Computed values

DFT (LDA) gives Se1 Sn3 Te2 (P-3m1, No. 164) a volume of 29.4 Å³/atom. DFT (PBE) gives Co1 Pd3 Si8 (Pmmm, No. 47) a volume of 15.4 Å³/atom. DFT (PBEsol) gives Sr2HfNbO6 (P4/mmm) a volume of 13.4 Å³/atom. In experiments on unstrained SrH2 (Pnma), the volume is 14.93 Å³/atom (293 K, diffraction). WC predicts that cotunnite-type SrH2 (Pnma) (-1.2% biaxial strain in the (001) plane) has a volume of 14.0 Å³/atom. DFT (LDA) predicts that Y2Ru2O7 (Fd-3m) has a volume of 11.3 Å³/atom. As measured, AgGaTe2 (I-42d) has a volume of 29.51 Å³/atom (diffraction). PBE+D3(BJ) predicts that AgGaTe2 (silver gallium telluride) (Pmn2_1, No. 31) has a volume of 31.0 Å³/atom. Experiment gives TlI (Pm-3m) a volume of 36.99 Å³/atom (diffraction). DFT (PBE) predicts that rock-salt thallium(I) iodide has a volume of 45.0 Å³/atom. DFT (PBEsol) gives TiCl2 (titanium dichloride) (Fm-3m, No. 225) a volume of 19.1 Å³/atom. PET-OMAD-S (machine-learned potential) gives ordered In0.75Al0.25As (P1, No. 1) (Cm order with 42% unlike pairs) a volume of 26.8 Å³/atom. PET-OMat-S (machine-learned potential) gives ordered Ba1.5Sr1.5MnN3 (P-6, No. 174) a volume of 22.1 Å³/atom. DFT (PBEsol) gives ZrGeSiO6 (P2) a volume of 18.3 Å³/atom. DFT (r2SCAN) predicts that Al2 Cu1 Rh1 (P4/mmm, No. 123) has a volume of 13.1 Å³/atom. DFT (PBEsol) predicts that ordered AlAs0.5P0.5 (P-4m2, No. 115) has a volume of 21.7 Å³/atom. PET-OMat-S (machine-learned potential) gives LiSbSe2 (Pmmm) a volume of 23.2 Å³/atom. PBE+U gives Cu5 Gd1 In1 (Pnma, No. 62) a volume of 16.0 Å³/atom. PET-OMAD-S (machine-learned potential) gives O7 Sc1 Si2 Y1 (C2, No. 5) (-0.8% biaxial strain in the (100) plane) a volume of 12.0 Å³/atom.